Crystal & Symmetry & Case & Method & Remark & Result & observed \\
\hline
Al3Ga3S6Te2Se & Cm & - & BEEF-vdW & - & volume per atom 25.2 Å^3/atom & - \\
In4Ga2TeSe5 & P3m1 & zinc substituting for gallium (ZnGa) (next to 1 In and 3 Se), 1 of 6 replaced & HSE06+D3(BJ) & - & calculated widest DOS gap near the Fermi level E_F 0.778 eV; calculated highest occupied to lowest unoccupied eigenvalue gap 0.000 eV; M_tot per cell 1 μB; maximum atom-resolved spin moment 0.139 μB & - \\
Hg2AlGa3Se4 & Cm & - & DFT-PBEsol & doubtful & m_e* 0.31 m₀ & - \\
WTiO4 & Pmc21 & - & DFT-HSE06 & - & calculated E_gap 0.00 eV & - \\
rhombohedral BiFeO3 & R3c & boron substituting for iron (BFe), 1 of 8 replaced & DFT-PBEsol & - & ΔE_sub -1.85 eV & - \\
ordered Mg0.5Hg0.5Se & Pna21 & - & DFT-PBEsol & - & volume per atom 27.4 Å^3/atom & - \\
Ir2SbAsS2 & P21 & - & TASK & - & harmonic mean of the directional hole effective masses 0.480 m₀ & - \\
Hf2AlC MAX phase & P63/mmc & (10-10) surface, 14.0 Å film & DFT-PBEsol & - & density of states within about 0.2 eV of the Fermi energy 0.461 states/eV per atom & - \\
Zr3Fe & P4/mmm & - & PET-OMat-S (machine-learned potential) & - & softest optical mode frequency at q = 0 (negative if unstable) 82.32 cm^-1 & - \\
MgLaCu2Ga2 & P-3m1 & (11-20)-oriented surface, 8.5 Å thick film & HISS & - & density of states within about 0.2 eV of the Fermi energy 0.583 states/eV per atom & - \\
LaYSc2Cu4O8 & C2/m & - & MACE-MPA-0 (machine-learned potential) & - & formation energy per atom -2.42 eV per atom & - \\
Ba2Cu3BiO6 & P4/mmm & - & r2SCAN+rVV10 & - & formation energy per atom -1.62 eV per atom & - \\
Cs2SnCl6 & P-3m1 & (10-10)-oriented surface, 12.5 Å thick film & PET-MAD-S 1.6+D3(BJ) (machine-learned potential) & - & specific surface energy 0.20 J/m^2 & - \\
delafossite AgAlO2 & R-3m & - & DFT-HSE06 & - & calculated widest DOS gap near the Fermi level E_F 2.834 eV; calculated highest occupied to lowest unoccupied eigenvalue gap 2.834 eV & band gap = 3.2 eV (3-layer polytype, powder, diffuse reflectance) \\
HgGeO3 & R-3c & - & DFT-HSE06 & - & a-axis lattice constant 5.291 angstrom; unit-cell parameter c 13.15 angstrom; mass per unit volume 10.04 g/cc; average nearest-neighbor distance 1.986 angstrom; average bond length from Ge to its 6 closest atoms 1.926 angstrom & - \\
CrRh2 & P-62m & (10-10)-oriented surface, 18.4 Å thick film & DFT-PBEsol & - & specific surface energy 2.71 J/m^2 & - \\